DFT-LDA gives N substituting for O (site 2 of 9) in La5LuO9 [Cm] (11.1% N) a total spin moment per cell of 1 Bohr magnetons and a largest on-site spin moment of 0.259 Bohr magnetons.
SevenNet-0 (machine-learned potential) gives AlInCu2O4 [C2/m] a GH of 46.89 GPa, a Young's modulus (Voigt–Reuss–Hill average) of 126.5 GPa, a νH of 0.349, a vL (polycrystal) of 5.995 km/s, a polycrystalline transverse sound velocity of 2.885 km/s and a θD from elastic constants of 418.7 K.
GGA-PBE gives SnZr2Sr2BaO9 [Cmmm] a ΔEf of -2.90 eV atom⁻¹.
PBE+D3(BJ) gives SnTaS4 [P2/m] an a of 5.637 Å, a unit cell dimension b of 3.506 Å and a lattice parameter c of 6.482 Å.
MACE-MPA-0 (machine-learned potential) predicts that Al2GaLi3O6 [C2/m] has a ΔEf of -2.60 eV atom⁻¹.
DFT-LDA predicts that defect chalcopyrite In2HgTe4 [I-4] has a computed largest gap near EF of 0.404 eV and a computed E_LUMO − E_HOMO of 0.404 eV. When In2HgTe4 (I-4) is measured, the band gap is 0.86 eV.
r2SCAN+D3(BJ)-ATM gives a (11-20)-oriented Hg2Cd3S3Se2 surface [R3m] (film thickness 6.4 Å) a VBM depth below vacuum of 5.81 eV.
vdW-DF-cx predicts that cubic BSb has a computed band gap Eg of 0.74 eV.
GGA-PBEsol predicts that Sb4S3Te3 [C2/m] has an average distance from S to its 3 nearest neighbors of 2.749 Å.
GGA-PBEsol gives chi-Co3W an electronic DOS in a window of about ±0.2 eV centered on the Fermi energy of 0.738 states/eV per atom, a DOS spin polarization near EF of -7.02 % and a largest on-site spin moment of 0.319 Bohr magnetons.
HSE06@PBE gives a 2D form of Sb2S3 [C2/m] (1L nanosheet) a computed band gap Eg of 1.94 eV. In experiments on bulk Sb2S3 (orthorhombic), the band gap is 1.7 eV (0 K, approximate).
PBE+D3(BJ) predicts that a 2D form of SnO has a VBM depth below vacuum of 5.45 eV.
r²SCAN gives Fe7Nb3Ta3 [R3m] an electronic DOS in a window of about ±0.4 eV centered on the Fermi energy of 0.875 states/eV per atom, a DOS spin polarization near EF of 11.62 % and a largest on-site spin moment of 2.667 Bohr magnetons.
HSE06@PBE gives a 2D form of BiSb3Te6 an EA of 3.91 eV.
GGA-PBE predicts that SnTa2GeO8 [I-4] has a density of 8.138 g/cm^3, an average distance from each atom to its closest neighbor of 1.926 Å, an a of 5.133 Å, a lattice parameter c of 10.55 Å, an average distance from Sn to its 4 nearest neighbors of 2.352 Å and an average distance from Ta to its 4 nearest neighbors of 2.018 Å.
r²SCAN predicts that sulfur at the phosphorus position (site 1 of 2) in Zn3P2 [Ia-3] (sublattice concentration 1/16) has a substitutional energy of -0.19 eV.
GGA-PBEsol predicts that a 2D form of SnHfSe2S2 (remark: doubtful: it includes the strain energy of another functional's geometry) has an enthalpy of mixing from the two-dimensional end members HfSnS4 and HfSnSe4 of the same structure type of 3.155 meV per atom.
vdW-DF gives a (100)-oriented LaTe2 surface [Pma2] (film thickness 11.3 Å) (remark: doubtful: it includes the strain energy of another functional's geometry) a surface energy of 0.57 J/m^2.
GGA-PBE gives NbTaP2 [Pc] (remark: doubtful: it includes the strain energy of another functional's geometry) a ΔEf of -1.00 eV atom⁻¹.
r²SCAN gives Al2AsP [P-4m2] a volume of 21.7 Å^3/atom.
PBEsol+D3(BJ) predicts that a (0001)-oriented β-Si3N4 surface (film thickness 4.4 Å) (remark: doubtful: it includes the strain energy of another functional's geometry) has a surface energy of 3.34 J/m^2. When Si3N4 (phase not stated) is measured, the mean surface energy is 1.8 J/m² (powder, clean, not oxidised).
GGA-PBEsol predicts that a neutral sulfur vacancy (site 1 of 3) in Zn5S3Se2 [Cm] (vs. pure elements, 30 atoms/cell) has an energy of formation of 3.67 eV.
PET-OMat-S+D3(BJ) (machine-learned potential) gives a neutral Al vacancy (3-fold site) in Al2CS [R3m] (under -2% of biaxial strain in the (0001) plane (on the ordered crystal's own axes), 28-atom cell, from the pure elements) an energy of formation of 6.15 eV.
GGA-PBE predicts that a (11-20)-oriented CoRh surface [R-3m] (film thickness 4.0 Å) has an average distance from each atom to its closest neighbor of 2.434 Å, an extent of the slab's atomic coordinates along the surface normal of 2.532 Å and a minimum distance between any two atoms of 2.240 Å.